Computed values

According to SevenNet-0 (machine-learned potential), monoclinic LuScTaNbO8 (P2, #3) has a volume per atom of 12.4 A^3/atom.
At the HSE06@PBE level, the (110) surface plane of cubic diamond (C) (H-passivated thin film, t = 18.9 Å) shows a computed band gap of 2.66 eV. In the lab, bulk C (diamond, Fd-3m) shows a band gap of 5.47 eV.
According to DFT (LDA), the (100) surface plane of orthorhombic TaNbO5 (tantalum niobium oxide) (Pmn21, #31) (9.5 Å slab) has a computed direct band gap of 2.088 eV.
According to PBE+D2, a free-standing 2D crystal of rhombohedral NbSSe (R3m, #160) (2L) has a near-Fermi-level density of states (DOS, window half-width ≈ 0.2 eV) of 0.893 states/eV per atom.
At the DFT-PBE level, L12 Ni3Fe (Pm-3m) shows a near-Fermi-level density of states (DOS, window half-width ≈ 0.2 eV) of 0.772 states/eV per atom, a Fermi-surface average of vF of 2.851 10⁵ m/s, a spin polarization P close to the Fermi level of -60.17 % and a largest on-site spin moment of 2.895 μ_B. In experiments on it, the ordered moment is 2.97 μB (Cu3Au type (L1_2), for Fe, 298 K, neutron diffraction and magnetization).
According to DFT-PBE, a (0001) thin film of Fe-Co compound Fe3Co2 (~8 Å thick ({111} of the parent cubic lattice), outermost Co replaced by Pd) has a work function of 4.40 eV.
According to DFT-PBEsol, monoclinic Ti4MoN5 (titanium molybdenum nitride) (C2/m, #12) (remark: without LO-TO splitting) has a highest Γ-point phonon frequency of 623 cm⁻¹.
According to WC, a (0001) film of Ni (about 8 Å thick) has a work function of 5.20 eV.
According to MACE-MPA-0 (machine-learned potential), the (11-20) surface plane of rhombohedral Ni-Pt compound NiPt (R-3m, #166) (5.4 Å slab) has a surface energy of 1.99 J m⁻².
At the DFT-PBEsol level, a (100) thin film of Cd-Al compound CdAl2 (~7 Å thick ({110} of the parent cubic lattice), outermost Cd replaced by Zn) shows a near-Fermi-level density of states (DOS, window half-width ≈ 0.2 eV) of 0.414 states/eV per atom.
At the DFT (LDA) level, the (100) surface plane of orthorhombic TiNiSi2 (titanium nickel silicide) (Pmn21, #31) (5.7 Å slab) shows a work function of 4.61 eV.
At the DFT-HSE06 level, the neutral point defect V_Si in trigonal SiGe (P3m1, #156) (supercell of 36 atoms) shows a largest on-site spin moment of 0.000 μ_B.